First-principles data

* CaMgO2 (Pmmn): DD-RSH-CAM computed band-gap energy 7.54 eV
* CaAl2C2 (P-3m1): GW (G0W0@r2SCAN) computed band-gap energy 1.86 eV
* Mg<sub>3</sub>In<sub>28</sub>CrN<sub>32</sub> (P1): HSE06 hybrid DFT computed band-gap energy 1.04 eV
* PbBiMn2AlO8 (Cm): r2SCAN+rVV10 computed band-gap energy 1.35 eV
* NaMg<sub>6</sub>AlGe<sub>3</sub>O<sub>13</sub>(OH)F (P-1): HSE06 hybrid DFT computed band-gap energy 3.06 eV
* BaYbS<sub>2</sub> (R-3m): HSE06 hybrid DFT computed band-gap energy 0.73 eV
* Ni<sub>2</sub>Np<sub>7</sub>O<sub>16</sub> (I4<sub>1</sub>/amd): r2SCAN+U computed band-gap energy 0.67 eV
* K2O2 (Cmce): HSE06 hybrid DFT computed band-gap energy 4.14 eV
* NaCa2CoN3 (Cmcm): HSE06 hybrid DFT computed band-gap energy 1.38 eV
* Zn<sub>6</sub>Ti<sub>13</sub>O<sub>32</sub> (P2/m): HSE06 hybrid DFT computed band-gap energy 4.18 eV
* Ba<sub>8</sub>Bi<sub>3</sub>AsSe<sub>2</sub> (C2): HSEsol computed band-gap energy 1.32 eV
* Rh<sub>2</sub>(TeO<sub>3</sub>)<sub>3</sub> (Pnma): HSE06 hybrid DFT computed band-gap energy 2.79 eV
* V<sub>2</sub>O<sub>5</sub> (P4<sub>2</sub>/m): HSE06 hybrid DFT computed band-gap energy 3.78 eV [experiment: V2O5 (orthorhombic Pmmn): optical gap = 2.08 eV (powder, 300 K, UV-vis diffuse reflectance)]
* NaLi<sub>3</sub>Mo<sub>6</sub>Se<sub>6</sub>S<sub>2</sub> (R3): HSE06 hybrid DFT computed band-gap energy 2.09 eV
* Mg<sub>2</sub>PtO<sub>4</sub> (P4<sub>1</sub>22): HSE06 hybrid DFT computed band-gap energy 3.71 eV
* Ge5Se6 (C2/m): r2SCAN+rVV10 computed band-gap energy 0.00 eV